Pressure slope of the gap: calculated and measured

### tetragonal TlSe
| source | value | notes |
|---|---|---|
| lab | -185 meV/GPa | TlSe type, indirect |
| lab | -200 meV/GPa | TlSe type, indirect, optical absorption under pressure |
| r²SCAN+rVV10 | -181 meV/GPa | calculated |

### wurtzite CdS (P63mc)
| source | value | notes |
|---|---|---|
| lab | 45 meV/GPa | wurtzite, direct gap |
| r²SCAN+rVV10 | 38 meV/GPa | calculated |

### chalcopyrite CuGaS2
| source | value | notes |
|---|---|---|
| lab | 34 meV/GPa | 300 K, A transition |
| r2SCAN meta-GGA | 63.3 meV/GPa | calculated |

### wurtzite GaN (P63mc)
| source | value | notes |
|---|---|---|
| lab | 42 meV/GPa | wurtzite, linear term of quadratic fit |
| lab | 40 meV/GPa | wurtzite, direct gap |
| r2SCAN meta-GGA | 35.3 meV/GPa | calculated |

### chalcopyrite CdGeAs2 (I-42d)
| source | value | notes |
|---|---|---|
| lab | 93 meV/GPa | chalcopyrite, 300 K, absorption |
| r²SCAN+rVV10 | 87.2 meV/GPa | calculated |

### CaWO4 (I41/a)
| source | value | notes |
|---|---|---|
| lab | -2.1 meV/GPa | scheelite, direct gap |
| r2SCAN meta-GGA | -7.9 meV/GPa | calculated |

### rock-salt RbCl (Fm-3m)
| source | value | notes |
|---|---|---|
| lab | 160 meV/GPa | NaCl structure, from shift of lowest exciton absorption peak, up to 3 kbar, UV absorption under pressure |
| r²SCAN+rVV10 | 178 meV/GPa | calculated |

### rutile TiO2 (P42/mnm)
| source | value | notes |
|---|---|---|
| lab | 11.7 meV/GPa | rutile, 298 K, direct forbidden edge |
| lab | 11.9 meV/GPa | rutile, 298 K, indirect edge, wavelength-modulated absorption |
| r2SCAN meta-GGA | 4.3 meV/GPa | calculated |

### zinc-blende GaAs
| source | value | notes |
|---|---|---|
| lab | 117 meV/GPa | direct gap at zone centre |
| lab | 115 meV/GPa | gap at the Γ point |
| lab | 113 meV/GPa | direct |
| r2SCAN meta-GGA | 111 meV/GPa | calculated |

### rock-salt KBr
| source | value | notes |
|---|---|---|
| lab | 180 meV/GPa | NaCl structure, from shift of lowest exciton absorption peak, up to 3 kbar, UV absorption under pressure |
| r²SCAN+rVV10 | 169 meV/GPa | calculated |

### monoclinic SrCrO4
| source | value | notes |
|---|---|---|
| lab | 17 meV/GPa | give or take 5, of the indirect edge, by optical absorption, on a single crystal |
| r2SCAN meta-GGA | -0.6 meV/GPa | calculated |

### cubic ZnTe
| source | value | notes |
|---|---|---|
| lab | 83 meV/GPa | direct |
| r²SCAN+rVV10 | 97.5 meV/GPa | calculated |